First-principles data

Formula & Space group & expt. & Functional & E$_{form}$ [eV/atom] \\
\hline
β-RuP$_4$ & P$\bar{1}$, No. 2 & - & r²SCAN-L & -0.5 \\
tetragonal BaWO$_4$ & - & formation enthalpy = -1703 kJ/mol (298 K) & DFT-PBEsol & -2.7 \\
Mg$_7$Si$_4$O$_{14}$(OH)$_2$ & C2, No. 5 & - & DFT-HSE06 & -2.7 \\
DyFeO$_3$ orthoferrite & - & formation enthalpy = -1379 kJ/mol, or -2.858 eV/atom (compiled experimental thermochemistry) & HSE06+D3 & -2.8 \\
As2O5 & P212121 & formation enthalpy = -921 kJ/mol (298 K) & r²SCANh & -1.2 \\
PdSn2 & I41/acd & formation enthalpy = -150 kJ/mol (at 300 K, by direct drop calorimetry) & DFT-PBE & -0.4 \\
zincochromite (ZnCr$_2$O$_4$) & - & formation enthalpy = -1554 kJ/mol (298 K) & BEEF-vdW, with its ensemble's spread & -1.9 \\
Rb2In2(Te4O10)(TeO3)2 & P-1 & - & revPBE+D3 & -1.2 \\
spinel FeCr2S4 & Fd-3m & formation enthalpy = -488.4 kJ/mol, or -0.7231 eV/atom (powder, 298.15 K, solid-state galvanic cell EMF) & B3LYP & -1.0 \\
C15 LaRh$_2$ & Fd$\bar{3}$m, No. 227 & - & DFT-r2SCAN & -0.7 \\
KInS$_2$ & C2/c, No. 15 & - & r²SCAN+D4 & -1.2 \\
NaCaB5O6(OH)6·5H2O & P-1 & - & revPBE & -1.5 \\